PBEsol predicts that the (100) surface of Ga3As2Sb (space group C2) (18.5 Å film) has a surface energy γ of 0.60 J/m^2. HSE06@PBE gives an atomically thin sheet of portlandite CaH₂O₂ (3 ML) a VBM depth below vacuum of 6.21 eV. LAK gives HfZrV2H8 (space group R-3m) (remark: doubtful) a largest on-site spin moment of 1.756 μB. PBEsol gives C substituting for N in TaMoN2 (space group P-3m1) (25% C) a density of states N(E) averaged over approximately EF ± 0.4 eV of 0.314 states/eV per atom. WC gives a (111) slab of cubic Ag3 Ta1 (space group #221) (7.2 Å thin film) a calculated band gap Eg of 0.00 eV. LDA predicts that a neutral In vacancy (V_In) in orthorhombic In1 N3 Y2 (space group #71) (30-atom supercell) (remark: doubtful: the moment doesn't fit the electron count, so bands are partly filled on this k-mesh) has a net μ_spin per cell of 1.964 μB and a largest on-site spin moment of 0.201 μB. LDA gives chalcopyrite ZnGeP₂ a volume of 19.2 A^3/atom. As measured, it has a volume of 20.05 Å³/atom (diffraction). PBEsol gives a (101̄0) slab of trigonal N3 Sc2 V1 (space group #164) (13.3 Å thin film) a workfunction of 2.99 eV. r2SCAN gives monoclinic Ba1 N2 (space group #15) a min. internuclear distance of 1.226 angstrom. PBE gives a Ge-for-Si substitution (Ge_Si) (site 1 of 2) in tetragonal Hf1 O8 Si2 Zr1 (space group #82) (1/4 substitution) a substitution energy of 3.23 eV. HSE06 predicts that an atomically thin sheet of hexagonal C1 Ge1 (space group #194) (3 ML) has a calculated band gap Eg of 1.43 eV. PBEsol predicts that an atomically thin sheet of Ge1 P12 Si6 Sn5 (remark: doubtful) has an EA of 4.31 eV. LDA gives a (101̄0) slab of wurtzite CdO (15.5 Å thin film) a mean nearest-neighbour (NN) spacing of 2.120 angstrom, a z_max − z_min of the slab's atomic positions of 13.47 angstrom and a min. internuclear distance of 2.057 angstrom. PBE gives tetragonal Ge1 O8 Sn2 Zr1 (space group #82) (remark: doubtful: the cell and its end members may not have kept one structure) a ΔH_mix relative to Zr₃GeO₈ (I4̄2m) and Sn₃GeO₈ (I4̄2m) of 6.181 meV/atom. PBE+D3(BJ) gives monoclinic S4 Sn1 Ti1 (space group #8) an average layer-to-layer distance of 5.646 angstrom. PBEsol predicts that a (100) slab of tetragonal Mn1 Si1 Y1 (space group #129) (3.9 Å thin film) has a surface energy γ of 1.79 J/m^2.